Computed values

Compound, Space group, System, measured, Functional, Result
Sc2ZrN2, Immm, -, -, r2SCAN, real part of the dielectric constant at a wavelength of 633 nm -2.4; imaginary dielectric function ε_2(633 nm) 15
SrNi2Ge2, P4/nmm, -, -, r2SCAN, electric field gradient V_zz at Sr 1.06 ×10²¹ V/m²; quadrupole asymmetry parameter for strontium 0.00; Sr quadrupolar coupling magnitude 7.84 MHz; highest nuclear quadrupole resonance frequency of strontium 1.31 MHz
Y2PdGa, P4/mmm, -, -, r2SCAN, electric field gradient V_zz at Ga -2.43 ×10²¹ V/m²; quadrupole asymmetry parameter for gallium 0.00; Ga quadrupolar coupling magnitude 10.0 MHz; highest nuclear quadrupole resonance frequency of gallium 5.02 MHz
Fr2KTaTe4, I-42m, -, -, r2SCAN+rVV10, enthalpy of formation -0.9 eV atom⁻¹
LaIr, Cmcm, -, -, r2SCAN, electronic DOS at the Fermi energy 0.20 per eV per atom
PN2H, P212121, -, -, r2SCAN, G-modulus 62.1 GPa; Young modulus 143 GPa; Poisson's ratio 0.15; ρ 2.57 g/cc; B 61.8 GPa; universal anisotropy 1.3
HoNi2B2C, I4/mmm, -, "C11 = 294.7 GPa (77 K, sound velocity), C12 = 165.3 GPa (77 K, sound velocity), C33 = 282.9 GPa (77 K, sound velocity), C44 = 60.2 GPa (77 K, ultrasonic phase method), C66 = 151.5 GPa (77 K, sound velocity)", r2SCAN, elastic stiffness constant C11 306 GPa; elastic stiffness constant C12 155 GPa; elastic stiffness constant C13 145 GPa; elastic stiffness constant C33 289 GPa; elastic stiffness constant C44 66.1 GPa; elastic stiffness constant C66 145 GPa
LiBi3O4Cl2, Amm2, -, -, r2SCAN shifted to the HSE06 gap, long-wavelength refractive index 2.17; electronic dielectric constant 4.71; refractive index at a wavelength of 589 nm 2.24; Δn(λ → ∞) 0.113; double refraction for 589 nm light 0.126; ν_d 22
La2Cu4ZnGe3, P-4m2, -, -, r2SCAN, elastic stiffness constant C11 181 GPa; elastic stiffness constant C12 40.9 GPa; elastic stiffness constant C13 78.8 GPa; elastic stiffness constant C33 143 GPa; elastic stiffness constant C44 66.0 GPa; elastic stiffness constant C66 45.4 GPa
YIr3P2, C2/m, 193Ir Mössbauer spectrum, -, r2SCAN, average isomer shift relative to Ir metal -0.59 mm/s
Fe7GaN2, Fm-3m, -, -, r2SCAN, compression modulus 197 GPa
Bi2Sn5S8, P-3m1, -, -, r2SCAN+rVV10, C_abs/V of a small sphere in water (400–700 nm) 7.7 μm²/μm³; C_abs/V of a small sphere in water (700–1350 nm) 2.2 μm²/μm³